HSE06+D3(BJ) predicts that CuSn3Zn2O6 in Cmm2 has a net magnetic moment μ of 0.08 μB/atom.
GGA-PBEsol gives Ag4Co in Ibam (+0.75% uniaxial strain along [100]) a lattice constant a of 5.511 angstrom, a unit-cell edge length b of 12.42 angstrom, a c of 4.639 angstrom, a density ρ of 10.26 g/cc, a ⟨d_NN⟩ of 2.584 angstrom and a minimum distance from Ag to its nearest neighbors of 2.594 angstrom.
r2SCAN meta-GGA predicts that Ta6C in P-31m (remark: without LO-TO splitting) has a highest phonon wavenumber at q = 0 (without LO–TO splitting) of 703 cm^-1.
r²SCAN+D4 predicts that C26H16S2 in P2/c has a mean atomic volume of 10.3 Å³/atom. Experiment gives C26H16S2 (P2/c) a volume of 10.57 Å³/atom (173 K, diffraction).
GGA-PBEsol gives CsLuTe2 in P63/mmc a θ_D from elastic constants of 167.4 K.
WC predicts that NiSiP2 in Ima2 (remark: doubtful: it includes the strain energy of another functional's geometry) has an energy relative to the ordered P-4m2 structure of 36.61 meV per atom.
PET-OMat-S (machine-learned potential) gives Nb4Fe4Ru4Al3Ga in P-43m a G_H of 108.3 GPa, an E_VRH of 278.6 GPa, a stiffness matrix element C11 of 366.8 GPa, a stiffness matrix element C12 of 143.1 GPa, a stiffness matrix element C44 of 105.9 GPa and a Poisson's ratio (Voigt–Reuss–Hill average) of 0.287.
PBEsol+D3 gives antifluorite Li2S in Fm-3m a calculated direct band gap of 4.354 eV.
r²SCAN+rVV10 gives Pb2SSe in R3m a stiffness matrix element C33 of 50.88 GPa, a stiffness matrix element C44 of 16.17 GPa and a Poisson's ratio (Voigt–Reuss–Hill average) of 0.322.
GGA-PBEsol predicts that Ti3Ru in Fm-3m (at a pressure of 2.5 GPa) has a mean atomic volume of 14.8 Å³/atom.
AM05 predicts that Nb in Fm-3m has a N(E) within ~0.2 eV of E_F of 1.469 states/eV per atom and an average v_F of 5.222 10⁵ m/s.
r2SCAN meta-GGA predicts that Bi3SbS3 in P2_1/m ((100)-plane biaxial strain: -2%) has a mean atomic volume of 30.8 Å³/atom.
MS1 gives chalcopyrite CdGeAs2 a mean atomic volume of 25.5 Å³/atom.
TPSS predicts that B1 CdS ((111)-plane biaxial strain: +3.6%) has a calculated direct band gap of 1.224 eV. When unstrained CdS (P63mc) is measured, the band gap is 2.4 eV (295 K).
HSE06 hybrid DFT predicts that Hf3SSe2Te3 in P3m1 has a N(E) within ~0.2 eV of E_F of 0.119 states/eV per atom.
SevenNet-0 (machine-learned potential) gives InScN2 in P3m1 a K_0 of 149 GPa.
WC predicts that hexagonal LiO in P63/mmc has a calculated E_g of 2.14 eV. When LiO (P63/mmc) is measured, the optical gap is 3.0 eV (powder, 295 K, UV/Vis diffuse reflectance).
DFT-LDA gives Sc2InO in R-3m (at 1.5 GPa) a N(E) within ~0.2 eV of E_F of 0.311 states/eV per atom and an average v_F of 4.884 10⁵ m/s.
r2SCAN meta-GGA gives Fe2Co5 in Immm a calculated E_g of 0.00 eV.
HSE06 hybrid DFT gives Ag2In2GaSn3 in C222 (remark: doubtful: it relaxed to a cell whose proportions differ from the given one's by over 8%) a N(E) within ~0.2 eV of E_F of 0.343 states/eV per atom.
HSE06 hybrid DFT gives Cu2SiSe2S in Cmc21 an enthalpy of formation of -0.46 eV atom⁻¹.
PET-MAD-S 1.6 (machine-learned potential) predicts that Au3In2 in R-3m (remark: doubtful: it relaxed to a cell whose proportions differ from the given one's by over 8%) has an energy relative to the P-3m1 phase of 53.41 meV per atom.
PET-OMat-S (machine-learned potential) predicts that Au2MgGeS4 in Pmn21 has an enthalpy of formation of -0.44 eV atom⁻¹.
r2SCAN meta-GGA gives Sr3Mg2Bi4 in C2/m an average distance from the Bi site to its first coordination shell of 2.980 angstrom.
PET-MAD-S 1.6 (machine-learned potential) predicts that Cd2Be6S5Te3 in P3m1 has a G_H of 30.81 GPa, an E_VRH of 79.63 GPa, a stiffness matrix element C11 of 98.46 GPa, a stiffness matrix element C12 of 39.06 GPa, a stiffness matrix element C13 of 39.65 GPa and a stiffness matrix element C33 of 152.4 GPa.
r2SCAN meta-GGA predicts that Ni8CuRhAl10 in I4/mmm (+3% biaxial strain in the (001) plane) has a mean atomic volume of 12.3 Å³/atom.
r2SCAN meta-GGA predicts that orthorhombic FeB4 ((001)-plane biaxial strain: -1.5%) has a lattice constant a of 4.447 angstrom, a unit-cell edge length b of 5.175 angstrom, a c of 3.028 angstrom, a density ρ of 4.722 g/cc, a ⟨d_NN⟩ of 1.735 angstrom and a minimum distance from B to its nearest neighbors of 1.677 angstrom. Measurements on FeB4 (orthorhombic Pnnm) find a = 4.579, b = 5.298, c = 2.999 Å (single crystal X-ray diffraction, on the paper's own axes).
HSE06 hybrid DFT gives Fe7Ni in Pmmm a mean atomic volume of 12.2 Å³/atom.
HSE06 hybrid DFT gives Mo2SSe3 in P1 (remark: doubtful: it includes the strain energy of another functional's geometry) an energy relative to the ordered Pm structure of 17.78 meV per atom.
SevenNet-0 (machine-learned potential) predicts that PuS in P63/mmc (started as wurtzite) has an energy relative to the Pm-3m phase of 62.39 meV per atom.
r2SCAN meta-GGA gives MoCo2Ni in P4/mmm a mean atomic volume of 11.4 Å³/atom.
r²SCAN+D3(BJ) gives Bi2Sb2S3Te3 in P2/m a lattice constant a of 7.044 angstrom, a unit-cell edge length b of 4.143 angstrom, a c of 10.30 angstrom, a density ρ of 6.360 g/cc, a ⟨d_NN⟩ of 2.777 angstrom and an angle between the a and c axes of the conventional cell of 97.78 °.